{"formula": "Pb2TiHfO6", "sg": "P4mm", "xc": "SevenNet-0 (machine-learned potential)", "volume per atom [Å³ per atom]": 14}
{"formula": "FePI", "sg": "Pmn2_1", "xc": "PBEsol", "volume per atom [Å³ per atom]": 18}
{"formula": "In2NP", "sg": "P-4m2", "xc": "PBE", "volume per atom [Å³ per atom]": 21}
{"formula": "CaCuO2", "sg": "Cmcm", "xc": "PBE", "volume per atom [Å³ per atom]": 13}
{"formula": "Zr3Ti2N5", "sg": "I4/mmm", "xc": "PBEsol", "volume per atom [Å³ per atom]": 11}
{"formula": "Ta2O5", "sg": "I4/mmm", "xc": "PBEsol", "volume per atom [Å³ per atom]": 19, "expt.": "Ta2O5 (Pmmm): volume 12.73 Å³/atom (diffraction)"}
{"formula": "NbWS2Se2", "sg": "P-6m2", "xc": "PBE+D3(BJ)", "volume per atom [Å³ per atom]": 19}
{"formula": "Na2MoO4", "sg": "Fd-3m", "case": "-0.5% uniaxial strain along [001]", "xc": "PET-OMat-S (machine-learned potential)", "volume per atom [Å³ per atom]": 14, "expt.": "unstrained Na2MoO4 (Fd-3m): volume 13.50 Å³/atom (298 K, diffraction)"}
{"formula": "Sn2ZrTiO6", "sg": "P4/mmm", "case": "at 4 GPa", "xc": "PET-OMAD-S (machine-learned potential)", "volume per atom [Å³ per atom]": 13}
{"formula": "Cu2InAlS4", "sg": "I-4", "xc": "PBE+D3", "volume per atom [Å³ per atom]": 20}
{"formula": "SnPSe3", "sg": "P2_1/c", "xc": "vdW-DF2", "volume per atom [Å³ per atom]": 29, "expt.": "volume 25.23 Å³/atom (diffraction)"}
{"formula": "Sr2BiTaO6", "sg": "R-3", "xc": "optB88-vdW", "volume per atom [Å³ per atom]": 15}